Simulation summary

| Formula | Symmetry | System | Theory | Remark | Result | experiment |
|---|---|---|---|---|---|---|
| Ru3Pd2Ge2Si3 | Cmmm, #65 | at 1.5 gigapascals | r²SCAN | - | longest Si–neighbour distance in the first coordination sphere 2.617 angstrom; volumetric change -0.696 % | - |
| Cs2LiAgCl4 | P4mm | - | PBEsol | - | a-axis length 4.911 angstrom; lattice parameter c 9.594 angstrom; calculated density 3.749 g/cm3; average nearest-neighbour interatomic distance 2.700 angstrom | - |
| ordered Hf0.25Ti0.75Ge0.5Si1.5 | P2, #3 | - | PBE | - | cell volume per atom 15 A^3/atom | - |
| ordered KBr0.5Cl0.5 | P4/mmm, #123 | - | PBEsol | - | calculated density 2.859 g/cm3; average nearest-neighbour interatomic distance 3.317 angstrom; a-axis length 5.414 angstrom; lattice parameter c 3.835 angstrom; average nearest-neighbor distance at the 8-coordinate K site 3.317 angstrom | - |
| Ga3Al3P5As | P3m1, #156 | +0.5% biaxial strain parallel to (0001) | PBEsol | - | computed minimum vertical band gap 1.270 eV | - |
| NbPF | Cmmm, #65 | -3.6% uniaxial deformation along [010] | PBEsol | - | cell volume per atom 16 A^3/atom | - |
| KLaRu2O6 (potassium lanthanum ruthenium oxide) | P4/mmm, #123 | - | r²SCAN | doubtful: it includes the strain energy of another functional's geometry | heat of formation -2.0 eV/atom | - |
| hexagonal YAlO3 | P63/mmc | at 4 GPa | r²SCAN | - | relative enthalpy ΔH vs. the R32 polymorph -147.2 meV/atom | - |
| chalcopyrite CuGaSe2 | - | -1% uniaxial deformation along [110] | MACE-MPA-0 (machine-learned potential) | without LO-TO splitting | ω_max(Γ) 225 cm⁻¹ | unstrained CuGaSe2 (I-42d): highest zone-centre phonon = 257 cm⁻¹ (polarised infrared reflectivity) |
| Sr2SnTiO6 (strontium tin titanium oxide) | Fm-3m, #225 | at 5 gigapascals | PBEsol | - | a-axis length 7.888 angstrom; calculated density 5.925 g/cm3; average nearest-neighbour interatomic distance 2.107 angstrom; smallest first-neighbour distance of strontium 2.789 angstrom; longest Sr–neighbour distance in the first coordination sphere 2.789 angstrom; volumetric change -2.720 % | - |
| Ru-Al compound RuAl2 | I4/mmm, #139 | - | optB86b-vdW | doubtful: it includes the strain energy of another functional's geometry | heat of formation -0.6 eV/atom | - |
| VMoN2 (vanadium molybdenum nitride) | P-3m1, #164 | - | PBEsol | - | density of states within about 0.2 eV of the Fermi energy 0.483 states/eV per atom; Fermi velocity averaged over the Fermi surface 4.873 10⁵ m/s | - |